Benchmark for A-site-ordered quadruple perovskite PbHg3Ti4O12 (Im-3)

Band gap
- calculated, DD-RSH-CAM with spin-orbit coupling: 3.30 eV
- calculated, DD-r²SCANH with spin-orbit coupling: 2.91 eV
- calculated, r²SCAN+rVV10: 2.03 eV
- calculated, r2SCAN: 2.03 eV
- experiment: 2.12 eV (cubic A-site-ordered quadruple perovskite, powder, UV-Vis-NIR absorption)